Calculated properties

tetragonal Cu2AlBSe4(1 0 0) surface [I-4, no. 82], 13.4 Å slab | hybrid DFT (HSE06) | calculated band gap 1.39 eV
AuAgIn [I4mm] | OFR2 | formation energy -0.06 eV/atom
wolframite-type FeVO4(0 0 1) surface, 9.5 Å slab | hybrid DFT (HSE06) (remark: not the ground state) | electron affinity 5.23 eV
monoclinic SiGeS2Se2 [P2_1, no. 4] | SevenNet-l3i5+D3(BJ) (machine-learned potential) | volume 24.5 Å³/atom
tetragonal CoIn5 [I4/mcm, no. 140], Ni-for-Co substitution (NiCo), 1 in every 4 substituted | rMS-RPBEl (remark: doubtful: it includes the strain energy of another functional's geometry) | substitution energy -0.59 eV
Ti2N [P-3m1] | DFT (r2SCAN) | lattice constant a 2.991 Å | lattice constant c 4.779 Å
tetragonal TiMnRh2 [P4/mmm, no. 123], Cu-for-Mn substitution (CuMn), 1 in every 8 substituted | DFT (PBEsol) | substitution energy -0.15 eV
Ruddlesden-Popper SrSm2Al2O7 | MACE-MPA-0 (machine-learned potential) | elastic constant C44 121.3 GPa | Poisson's ratio (Hill average) 0.251 [lab value: Poisson's ratio 0.223 (polycrystal, sound velocity)]
CdZn4S5 [Cm] | EV93 | calculated widest gap near the Fermi level 2.473 eV | calculated gap between filled and empty levels 2.473 eV [lab value: CdZn4S5 (alloy, F-43m): band gap 3.25 eV (film, 190 nm, optical absorption)]
trigonal WMoSi2C4(11-20) surface [P3m1, no. 156], 4.6 Å slab | DFT (PBEsol) | ionization potential 4.89 eV
tetragonal Ca2Ru2O7 [I4_1/amd, no. 141], As-for-Ru substitution (AsRu), 1 in every 8 substituted | r²SCAN+SOC (remark: doubtful: it includes the strain energy of another functional's geometry) | substitution energy -0.65 eV
tetragonal SrSiAs2 [I-42d, no. 122] | hybrid DFT (HSE06) | lattice constant a 7.084 Å | lattice constant c 8.098 Å | density 4.340 g/cm³ | mean distance to the nearest neighbour 2.543 Å | shortest distance between two atoms 2.344 Å
PdGeBi [C2/m], (100) surface, 4.4 Å film | hybrid DFT (HSE06) (remark: doubtful: it includes the strain energy of another functional's geometry) | surface energy 0.43 J/m2
Mn2Ge [I4/mmm] | DFT (r2SCAN) | magnetic moment 1.67 μB/atom
monoclinic Y3Mn2Ge7 [P2/m, no. 10], neutral Ge vacancy (VGe) (site 3 of 4), supercell of 24 atoms | HISS | density of states within about 0.4 eV of the Fermi level 0.361 states/eV per atom | spin polarisation near the Fermi level -16.03 % | net spin moment of the cell 13.11 μB | largest spin moment on one atom 3.764 μB
trigonal In3As2Sb [P-3m1, no. 164] | optB86b-vdW | density of states within about 0.4 eV of the Fermi level 0.493 states/eV per atom
Pb2CdSe2Te [P-3m1] | DFT (r2SCAN) | lattice constant a 4.335 Å | lattice constant c 10.64 Å
hexagonal Mn2IrN(11-20) surface [P-6m2, no. 187], 9.2 Å slab | HSEsol (remark: doubtful: this k-mesh is coarse for a metal) | work function 4.22 eV
orthorhombic Ga2AsSb [Pmn2_1, no. 31], Si-for-Ga substitution (SiGa) (next to 1 As and 3 Sb), 1 in every 16 substituted | hybrid DFT (HSE06) (remark: doubtful: it includes the strain energy of another functional's geometry) | substitution energy 1.76 eV
rhombohedral ScZn2SbO6 [R3, no. 146], neutral Sb-on-Sc antisite defect (SbSc), supercell of 40 atoms | hybrid DFT (HSE06) | calculated widest gap near the Fermi level 2.723 eV | calculated gap between filled and empty levels 2.723 eV
trigonal Ca2Ag6Zn [P-3m1, no. 164], Cu-for-Ag substitution (CuAg), 1 in every 18 substituted | DFT (PBEsol) | density of states within about 0.4 eV of the Fermi level 0.379 states/eV per atom
orthorhombic Ba2ZnBiSb [Cmc2_1, no. 36] | DFT (PBEsol) | formation energy -0.79 eV/atom
rhombohedral Co2CuAl2 [R-3m, no. 166], Ga-for-Co substitution (GaCo), 1 in every 14 substituted | DFT (r2SCAN) | density of states within about 0.4 eV of the Fermi level 0.561 states/eV per atom | spin polarisation near the Fermi level -41.12 % | largest spin moment on one atom 1.641 μB
monoclinic Y2Pt8P [Cm, no. 8], neutral Pt vacancy (VPt) (site 4 of 5), 33-atom cell, μi = μi(pure element) | r²SCAN+SOC (remark: doubtful: it includes the strain energy of another functional's geometry) | formation energy 1.90 eV
tetragonal AgAlGeS4 [I-4, no. 82], neutral S vacancy (VS), supercell of 35 atoms | HISS+SOC | calculated widest gap near the Fermi level 3.486 eV | calculated gap between filled and empty levels 3.486 eV
monoclinic Pb6S5(1 1 0) surface [C2/m, no. 12], 17.6 Å slab | hybrid DFT (HSE06) | density of states within about 0.2 eV of the Fermi level 0.237 states/eV per atom
Zr6MoAg [C2/m], Re substituting for Mo, 1 in 4 | DFT (r2SCAN) | lattice constant a 6.661 Å | lattice constant b 6.663 Å | lattice constant c 8.309 Å | mean distance from the doped site to its 8 nearest neighbours 2.886 Å | change in volume per atom -0.235 %
tetragonal HfCuSi2 [P4/nmm, no. 129] | DFT (PBEsol) | volume 14.8 Å³/atom
TaAu2Cu, slab model of the (110) surface, around 8 angstroms thick, outermost gold swapped out for lithium | hybrid DFT (HSE06) | density of states within about 0.2 eV of the Fermi level 0.485 states/eV per atom
ZrSi2C3 [Pmm2], neutral Zr interstitial, 24-atom cell, from the pure elements | DFT (PBEsol) | formation energy 1.33 eV
Te4O9 [R-3], Cr substituting for Te (6-fold site), 1 in 8 | DD-r²SCANH | calculated widest gap near the Fermi level 2.790 eV | calculated gap between filled and empty levels 2.790 eV
CaMnF6 [C2/m] | vdW-DF-cx (remark: doubtful) | electron effective mass 5.19 m_e